Computed values

Calculations on InCdRh (No. 74) with PBEsol yield a compression modulus of 109 GPa.
With HSE06, we obtain for TiTa7 (P4/mmm) an electronic DOS in a window of about ±0.2 eV centered on the Fermi energy of 1.217 states/eV per atom.
With PBEsol, we obtain for tin(IV) oxide (No. 46) (remark: doubtful: it relaxed to a cell whose proportions differ from the given one's by over 8%) a minimum optical phonon frequency ω_min at the Γ point (imaginary modes negative) of 48.18 1/cm.
Calculations on baria (No. 194) with rigid-ion Morse (force field) (remark: without LO-TO splitting) yield an ω_max(Γ) of 364 1/cm. As measured, BaO (Fm-3m) has a highest zone-centre phonon of 146 cm⁻¹ (infrared TO mode).
Calculations on Li₄Br₂IClF₄ (No. 38) with PBEsol yield an electron effective mass m* of 1.83 mₑ.
Calculations on dibismuth triselenide (No. 167) with HSE06 yield a mass density of 6.943 g/cm³, an average nearest-neighbor distance ⟨dNN⟩ of 2.890 angstrom, an a-axis lattice constant of 7.445 angstrom, a c-axis length of 19.57 angstrom and a Se-site bond length averaged over the 8 nearest neighbours of 3.403 angstrom. Experiment gives Bi2Se3 (paraguanajuatite, R-3m) a density of 7.68 g/cm³ (single crystal).
With r2SCAN, we obtain for SrPdO3 (C2/m) an a-axis lattice constant of 9.674 angstrom, a lattice parameter b of 5.434 angstrom, a c-axis length of 5.335 angstrom, a mass density of 5.920 g/cm³, an average nearest-neighbor distance ⟨dNN⟩ of 2.108 angstrom and a β angle of the conventional unit cell of 104.4 degrees.
With HISS, we obtain for InCu₂ (No. 63) an electronic DOS in a window of about ±0.2 eV centered on the Fermi energy of 0.225 states/eV per atom.